Within mTASK, a Sb dopant on a Si site (SbSi) (site 2 of 3) in Fe11Si5 (Pm-3m, cubic) (20% Sb) is found to have a density of states within about 0.4 eV of the Fermi energy of 0.522 states/eV per atom, a spin polarisation near the Fermi level of -46.13 %, a total magnetic moment per cell of 26.71 μB and a maximum spin magnetic moment on a single atom of 2.876 μB.

An In dopant on an Al site (InAl) in β-Mn-type Mo3Al2C (1 in 8) was studied in DFT (PBEsol), where its density of states within about 0.4 eV of the Fermi energy equals 0.656 states/eV per atom.

AgAuCuGa2 (Fmm2, orthorhombic) was studied in DFT (r2SCAN), where its density of states within about 0.4 eV of the Fermi energy equals 0.285 states/eV per atom and its E_mix (ref. Ag2CuGa2 and Au2CuGa2, both I4mm) equals -14.04 meV atom⁻¹.

Within vdW-DF3-opt1, As substituting for Ge (next to 2 Ge and 6 Sc) in ScGe2 (Cmcm) (1 in 36) (remark: doubtful) is found to have a density of states within about 0.4 eV of the Fermi energy of 0.393 states/eV per atom.

Mg8Rh2Au (P-1, triclinic) was studied in DFT (PBEsol), where its density of states within about 0.4 eV of the Fermi energy equals 0.356 states/eV per atom.

Within hybrid DFT (HSE06), a Cu dopant on a Zn site (CuZn) (next to 4 Ta and 8 Zn) in TaZn3 (P4/mmm, tetragonal) (1 in 24) is found to have a density of states within about 0.4 eV of the Fermi energy of 0.208 states/eV per atom.

HfTaSnS6 (P3m1, trigonal) was studied in vdW-DF-cx, where its density of states within about 0.4 eV of the Fermi energy equals 0.229 states/eV per atom.

Neutral H in an interstitial position (H_i) in Sn4S5 (I4/m, tetragonal) (36-atom cell) was studied in HISS, where its density of states within about 0.4 eV of the Fermi energy equals 0.289 states/eV per atom.

A neutral Ni-on-Sn antisite (site 3 of 3) in Sr2PdNi3Sn4 (P-4m2) (30-atom cell) was studied in DFT (PBEsol), where its density of states within about 0.4 eV of the Fermi energy equals 0.646 states/eV per atom.

Within MGGAC, TaNb9C5 (P3m1, trigonal) is found to have a density of states within about 0.4 eV of the Fermi energy of 0.333 states/eV per atom.

Au4Ga3Sn3 (P3m1, trigonal) was studied in DFT (r2SCAN) (remark: doubtful), where its density of states within about 0.4 eV of the Fermi energy equals 0.338 states/eV per atom.

Within vdW-DF2, Pt2CuAl3 (P-4m2) is found to have a density of states within about 0.4 eV of the Fermi energy of 0.415 states/eV per atom.

A neutral Ba interstitial in Ba2Pt3Ga (Pmm2) (24-atom cell) was studied in DFT (PBEsol), where its density of states within about 0.4 eV of the Fermi energy equals 0.456 states/eV per atom.

Within r2SCAN-L, neutral C in an interstitial position (C_i) in LaRh6Se8 (R-3, rhombohedral) (30-atom cell) is found to have a density of states within about 0.4 eV of the Fermi energy of 0.428 states/eV per atom.

Within hybrid DFT (HSE06), a S dopant on a C site (SC) (site 4 of 4) in Ti4Ta3NbC8 (P-1, triclinic) (1 in 16) is found to have a density of states within about 0.4 eV of the Fermi energy of 0.261 states/eV per atom.

Within r2SCAN+SOC, LaRh4Ge2 (P42/mnm, tetragonal) is found to have a density of states within about 0.4 eV of the Fermi energy of 0.648 states/eV per atom.

Within HSE12s, SrMg5Y4 (P4/mmm, tetragonal) is found to have a density of states within about 0.4 eV of the Fermi energy of 0.835 states/eV per atom.

Within DFT (PBEsol), an Au dopant on a Co site (AuCo) (next to 4 Co and 8 Pt) in FeCo2Pt3Ni2 (P4mm, tetragonal) (12.5% Au) is found to have a density of states within about 0.4 eV of the Fermi energy of 1.283 states/eV per atom, a spin polarisation near the Fermi level of -45.63 %, a total magnetic moment per cell of 33.03 μB and a maximum spin magnetic moment on a single atom of 2.763 μB.

Within DFT (r2SCAN), a Zn dopant on an Au site (ZnAu) in AuCu4Sn3 (Pmm2, orthorhombic) (1 in 4) is found to have a density of states within about 0.4 eV of the Fermi energy of 0.368 states/eV per atom.

Within r2SCAN+rVV10, Sc4ZrTaCo6 (I4/mmm) is found to have a density of states within about 0.4 eV of the Fermi energy of 0.405 states/eV per atom, a spin polarisation near the Fermi level of 53.45 % and a maximum spin magnetic moment on a single atom of 1.229 μB.

A Zn dopant on a Si site (ZnSi) in TiMnRuSi (F-43m, cubic) (1 in 8) was studied in hybrid DFT (HSE06), where its density of states within about 0.4 eV of the Fermi energy equals 0.225 states/eV per atom, its spin polarisation near the Fermi level equals -54.88 %, its total magnetic moment per cell equals 9.992 μB and its maximum spin magnetic moment on a single atom equals 3.413 μB.

HfTa2C2 (Immm, orthorhombic) was studied in DFT (LDA), where its density of states within about 0.4 eV of the Fermi energy equals 0.315 states/eV per atom.

Within SOGGA, neutral Al on the Yb site (AlYb) in YbGa2Al2 (I4/mmm, tetragonal) (25-atom cell) is found to have a density of states within about 0.4 eV of the Fermi energy of 0.321 states/eV per atom.

Hf5W4 (I4/mmm, tetragonal) was studied in OFR2, where its density of states within about 0.4 eV of the Fermi energy equals 1.118 states/eV per atom.

Within DFT (PBEsol), Nb substituting for Pd in L12 PdCu3 (Pm-3m) (1 in 8) is found to have a density of states within about 0.4 eV of the Fermi energy of 0.452 states/eV per atom.

The neutral Mn vacancy (VMn) in LiCu3MnSe4 (P-43m, cubic) (36-atom cell) was studied in DFT (LDA), where its density of states within about 0.4 eV of the Fermi energy equals 0.592 states/eV per atom, its spin polarisation near the Fermi level equals 38.11 %, its total magnetic moment per cell equals 7.717 μB and its maximum spin magnetic moment on a single atom equals 2.749 μB.

Within hybrid DFT (HSE06), LaScPd6 (P4/mmm, tetragonal) is found to have a density of states within about 0.4 eV of the Fermi energy of 0.239 states/eV per atom.

dicobalt boride (I4/mcm, tetragonal) was studied in DFT (r2SCAN), where its density of states within about 0.4 eV of the Fermi energy equals 0.645 states/eV per atom, its spin polarisation near the Fermi level equals -60.44 % and its maximum spin magnetic moment on a single atom equals 1.443 μB. When Co2B (I4/mcm) is measured, the ordered moment is 0.76 μB (tetragonal I4/mcm, for Co, magnetization).

ZrTi2SnSe8 (C2/m, monoclinic) was studied in r2SCAN-L, where its density of states within about 0.4 eV of the Fermi energy equals 0.241 states/eV per atom.

The neutral N vacancy (VN) (site 3 of 6) in ZrTi4NbN6 (P3m1, trigonal) (48-atom cell) was studied in DFT (PBEsol) (remark: doubtful: the cells may differ in a second way, such as a distortion that only some of them made, so their differences needn't come from the stated change), where its density of states within about 0.4 eV of the Fermi energy equals 0.401 states/eV per atom.

Within BEEF-vdW, rock-salt ScP (Fm-3m) is found to have a density of states within about 0.4 eV of the Fermi energy of 0.125 states/eV per atom.

Within DFT (r2SCAN), a Co dopant on a Ni site (CoNi) in Y3NiAl3 (P-1, triclinic) (1 in 4) is found to have a density of states within about 0.4 eV of the Fermi energy of 0.774 states/eV per atom.